DFT results

Compound & Space group & Functional & Formation energy [eV per atom] & experiment \\
\hline
AuCs2P & #63 & hybrid DFT (HSE06) & -0.48 & - \\
Y5Sn3 & I4/mcm & DFT (PBEsol) & -0.77 & Y5Sn3 (P63/mcm): formation enthalpy = -582.4 kJ/mol (calorimetry) \\
Y4RhNi & C2/c & DFT (r2SCAN) & -0.43 & - \\
ZnIrMg & #74 & DFT (r2SCAN) & -0.38 & - \\